- BaRuH8 (I422): r2SCAN meta-GGA magnetic moment 0.00 μB/atom
- bcc Sb: r2SCAN+rVV10 V/N 26.5 Å³ per atom [measured: Sb (R-3m): volume = 30.14 Å³/atom (diffraction)]
- SrAlON (I212121): r2SCAN+rVV10 calculated VBM–CBM gap 3.15 eV
- cubic Rb2KInF6: DFT (PBE) density 3.62 g/cm^3, E_hull (compound itself excluded from the hull) 16 meV/atom, cohesive energy of the solid 3.89 eV/atom